Computed values

| Formula | Space group | Case | Functional | Theoretical E_g (direct) [eV] | measured |
|---|---|---|---|---|---|
| Al₂In₄P₅Sb | Pm | -4.5% strain applied along the [001] axis | PBE | 0.489 | - |
| germanium(II) selenide | - | 2D form, uniaxially strained in-plane by +1.6%, normal to a shortest lattice vector, remaining dimensions unchanged | HSE06@PBE | 3.123 | - |
| HfZrO4 | Pc | - | rVV10 | 4.166 | - |
| AlHS₂ | Pnma | - | HSE06@PBE | 4.643 | - |
| ordered CdTe₀.₅Se₀.₅ | Cm | +3% strain applied along the [010] axis | HSE06@PBE | 1.118 | - |
| anatase hafnium(IV) oxide | - | - | LDA (VWN) | 4.488 | HfO2 (monoclinic, P21/c): smallest direct gap 5.61 eV (powder, 300 K, diffuse reflectance) |
| double perovskite Cs2AgInBr6 | Fm-3m | - | PBE+D3 | 0.219 | optical gap 2.36 eV (powder, diffuse reflectance) |
| ordered In₀.₅Al₀.₅N | R3̄m | -0.5% biaxial strain parallel to (0001) | PBEsol | 2.345 | In0.5Al0.5N (alloy, wurtzite, P63mc): optical gap 2.56 eV (film, sputtered on sapphire, degenerate n-type 10^20-10^21 cm-3, Burstein-Moss shifted) |